PtCu3 in Pm-3m
functional: optB88-vdW
formation energy: -0.14 eV/atom
observed: formation enthalpy -43.2 kJ/mol, or -0.112 eV per atom